Hf1 O5 Y2 (Cmcm) by DFT (r2SCAN) -> formation energy -3.8 eV/atom
Ga1 In3 Zr5 (P6$_3$/mcm) by DFT (r2SCAN) -> formation energy -0.5 eV/atom
B33 HfNi by DFT (r2SCAN) -> formation energy -0.5 eV/atom; vs experiment: formation enthalpy -96.6 kJ/mol (298 K, direct synthesis calorimetry)
Co3 Ge2 Mn1 (P$\bar{3}$m1) by DFT (r2SCAN) -> formation energy -0.2 eV/atom